With HSE, we obtain for RbNa2H3 (Immm, No. 71) (uniaxial [001] strain of -0.75%) a lattice constant a of 3.890 Å, a lattice constant b of 4.769 Å, a lattice constant c of 11.90 Å, a density of 2.022 g/cm³, a mean distance to the nearest neighbour of 2.411 Å and a shortest distance from Na to its first shell of neighbours of 2.251 Å.
Calculations on LuAlSi2O7 (C2, No. 5) with r²SCAN yield a lattice constant a of 6.453 Å, a lattice constant b of 8.199 Å, a lattice constant c of 4.559 Å, a density of 5.187 g/cm³, a mean distance to the nearest neighbour of 1.694 Å and a β of the conventional cell of 100.7 °.
Calculations on TiMoGe2Si2 (Amm2) (-2% uniaxial strain along [001]) with r²SCAN yield a lattice constant a of 4.640 Å, a lattice constant b of 4.668 Å, a lattice constant c of 7.968 Å, a density of 6.643 g/cm³, a mean distance to the nearest neighbour of 2.629 Å and a shortest distance from Si to its first shell of neighbours of 2.605 Å.
With r²SCAN, we obtain for CoNi3Ga4Ge4 (I-42m, No. 121) (uniaxial [110] strain of -1.2%) a lattice constant a of 5.601 Å, a lattice constant c of 10.91 Å, a density of 7.805 g/cm³, a mean distance to the nearest neighbour of 2.452 Å, a shortest distance from Ni to its first shell of neighbours of 2.444 Å and a longest distance from Ni to its first shell of neighbours of 2.801 Å.
With r²SCAN, we obtain for Cu3Au-type NbIr3 (at 2 GPa) a lattice constant a of 3.892 Å, a density of 18.86 g/cm³, a mean distance to the nearest neighbour of 2.752 Å and a mean distance from the Nb site to its 12 nearest neighbours of 2.752 Å. Experimentally, NbIr3 (L12, Pm-3m) at ambient pressure has a density of 18.8 g/cm³. Experimentally, NbIr3 (Pm-3m) at ambient pressure has a = 3.89 Å (diffraction).
Calculations on Ga2AlNP2 (I-4m2, No. 119) (uniaxial [001] strain of -1.5%) with r²SCAN yield a lattice constant a of 3.666 Å, a lattice constant c of 15.13 Å, a density of 3.958 g/cm³, a mean distance to the nearest neighbour of 2.192 Å, a shortest distance from P to its first shell of neighbours of 2.309 Å and a longest distance from P to its first shell of neighbours of 2.313 Å.
With r²SCAN, we obtain for SnGe2C (R3m, No. 160) a lattice constant a of 3.781 Å, a lattice constant c of 18.76 Å, a density of 5.918 g/cm³, a mean distance to the nearest neighbour of 2.164 Å, a shortest distance from Ge to its first shell of neighbours of 1.998 Å and a longest distance from Ge to its first shell of neighbours of 2.639 Å.
Calculations on Mo2Fe (P-3m1, No. 164) (at 2.5 GPa) with r²SCAN yield a lattice constant a of 4.320 Å, a lattice constant c of 5.302 Å, a density of 9.603 g/cm³, a mean distance to the nearest neighbour of 2.614 Å and a mean distance from the Mo site to its 8 nearest neighbours of 2.651 Å.
Calculations on Lu2S2Te (Immm) with r²SCAN yield a lattice constant a of 4.079 Å, a lattice constant b of 5.255 Å, a lattice constant c of 13.14 Å, a density of 6.387 g/cm³ and a mean distance to the nearest neighbour of 2.731 Å.
Calculations on 2H-VS2 with r2SCAN+D3(BJ) yield a lattice constant a of 3.168 Å, a lattice constant c of 12.06 Å, a density of 3.647 g/cm³ and a mean distance to the nearest neighbour of 2.351 Å.
Calculations on TiCl4 (I-42m, No. 121) with HSE06+D3 yield a lattice constant a of 5.539 Å, a lattice constant c of 10.58 Å, a density of 1.941 g/cm³ and a mean distance to the nearest neighbour of 2.163 Å. As measured, TiCl4 (P21/c) has a density of 2.06 g/cm³ (solid state).
With r²SCAN, we obtain for LiMgPdSn-type TiFeCoAl a lattice constant a of 5.761 Å, a density of 6.588 g/cm³ and a mean distance to the nearest neighbour of 2.495 Å. In the lab, TiFeCoAl (F-43m) shows a = 5.851 Å (powder, room-temperature XRD refinement).
With r²SCAN, we obtain for SnGe (R-3m) (+1% biaxial strain in the (0001) plane) a lattice constant a of 4.377 Å, a lattice constant c of 21.38 Å, a density of 5.372 g/cm³, a mean distance to the nearest neighbour of 2.638 Å, a shortest distance from Sn to its first shell of neighbours of 2.652 Å and a longest distance from Sn to its first shell of neighbours of 2.764 Å.
With r²SCAN, we obtain for SrMoSe4 (I41/a, No. 88) a lattice constant a of 6.611 Å, a lattice constant c of 16.48 Å, a density of 4.605 g/cm³ and a mean distance to the nearest neighbour of 2.467 Å.
With r²SCAN, we obtain for W2SiP (P4mm, No. 99) a lattice constant a of 3.150 Å, a lattice constant c of 5.598 Å, a density of 12.76 g/cm³ and a mean distance to the nearest neighbour of 2.506 Å.
With GGA-PBEsol, we obtain for TlInCl3 (R3, No. 146) a lattice constant a of 7.552 Å, a lattice constant c of 18.91 Å, a density of 4.540 g/cm³, a mean distance to the nearest neighbour of 2.708 Å and a mean distance from Cl to its nearest neighbour of 2.537 Å.